First-principles data

We ran GW (G0W0 from r2SCAN) on AgBiSnS4 (Imma) and found that its theoretical widest band gap in the vicinity of the Fermi level is 0.841 eV and its theoretical energy of the lowest unoccupied state relative to the highest occupied state is 0.841 eV.
When gold at the copper position in stannite-type Cu2CdGeTe4 (dopant: Au, 6.25%) is calculated with ωB97X, the theoretical widest band gap in the vicinity of the Fermi level is 4.641 eV and the theoretical energy of the lowest unoccupied state relative to the highest occupied state is 4.641 eV.
We ran HSE06 on iodine at the tellurium position (next to 4 Zn) in monoclinic Mg2Zn4Se3Te3 (Cm) (1 out of 9) and found that its theoretical widest band gap in the vicinity of the Fermi level is 2.108 eV and its theoretical energy of the lowest unoccupied state relative to the highest occupied state is 0.000 eV.
We ran r2SCANh on a neutral boron-on-gallium antisite (site 1 of 2) in rhombohedral Ga2Al2BAs5 (R3m) (40 atoms per supercell) and found that its theoretical widest band gap in the vicinity of the Fermi level is 0.895 eV and its theoretical energy of the lowest unoccupied state relative to the highest occupied state is 0.895 eV.
When selenium at the tellurium position (site 1 of 4) in rhombohedral ordered Cd0.8Zn0.2S0.2Te0.8 (R3m) (1 out of 16) is calculated with HSE06, the theoretical widest band gap in the vicinity of the Fermi level is 1.165 eV and the theoretical energy of the lowest unoccupied state relative to the highest occupied state is 1.165 eV.
We ran DD-RSH-CAM on tetragonal LiCuIn2S4 (I-4) and found that its theoretical widest band gap in the vicinity of the Fermi level is 2.605 eV and its theoretical energy of the lowest unoccupied state relative to the highest occupied state is 2.605 eV.
When phosphorus at the tellurium position in h-gallium telluride (1 out of 16) is calculated with HSE06+D3(BJ), the theoretical widest band gap in the vicinity of the Fermi level is 0.511 eV and the theoretical energy of the lowest unoccupied state relative to the highest occupied state is 0.000 eV. Experiment gives GaTe (P63/mmc) a smallest direct gap of 1.45 eV (film, optical transmission).
We ran PBE0 on a neutral aluminum-on-gallium antisite (site 2 of 2) in triclinic Ga4Al3Sb7 (P1) (28 atoms per supercell) and found that its theoretical widest band gap in the vicinity of the Fermi level is 1.937 eV and its theoretical energy of the lowest unoccupied state relative to the highest occupied state is 1.937 eV.
We ran HSE06 on a neutral Al vacancy (site 1 of 3) in Ga5Al3P2As6 (Pm) (32-atom cell) (remark: doubtful) and found that its theoretical widest band gap in the vicinity of the Fermi level is 0.975 eV and its total magnetization of the cell is 1 μ_B.
When Ga substituting for Mo in Mg2Mo3O8 (P63mc) (1 in 6) is calculated with HSE06 (remark: doubtful: a label or description may not fit the structure that was computed), the theoretical widest band gap in the vicinity of the Fermi level is 0.509 eV and the theoretical energy of the lowest unoccupied state relative to the highest occupied state is 0.000 eV.
We ran HSE06 on trigonal La3Y2LuO9 (P3m1) and found that its theoretical widest band gap in the vicinity of the Fermi level is 3.159 eV and its theoretical energy of the lowest unoccupied state relative to the highest occupied state is 3.159 eV.
When Ga4AlAs2Sb3 (Cm) is calculated with r2SCAN, the theoretical widest band gap in the vicinity of the Fermi level is 0.442 eV and the theoretical energy of the lowest unoccupied state relative to the highest occupied state is 0.442 eV.
When a neutral potassium self-interstitial in trigonal KGeVCl6 (P312) (27 atoms per supercell) is calculated with r2SCAN, the theoretical widest band gap in the vicinity of the Fermi level is 1.715 eV and the theoretical energy of the lowest unoccupied state relative to the highest occupied state is 0.000 eV.
When lead at the scandium position (site 2 of 3) in monoclinic Sc3InAl2N6 (Pm) (1 out of 12) is calculated with LDA (remark: doubtful: the moment doesn't fit the electron count, so bands are partly filled on this k-mesh), the theoretical widest band gap in the vicinity of the Fermi level is 0.615 eV and the theoretical energy of the lowest unoccupied state relative to the highest occupied state is 0.000 eV.
When Se substituting for Te (next to 2 Au) in K2ThAu2Te4 (C2/m) (1 in 16) is calculated with BEEF-vdW, the theoretical widest band gap in the vicinity of the Fermi level is 1.025 eV and the theoretical energy of the lowest unoccupied state relative to the highest occupied state is 1.025 eV.
We ran HSE06 on a neutral selenium-site vacancy in tetragonal AgCuHgGeSe4 (I-4) (32 atoms per supercell) and found that its theoretical widest band gap in the vicinity of the Fermi level is 0.724 eV and its theoretical energy of the lowest unoccupied state relative to the highest occupied state is 0.724 eV.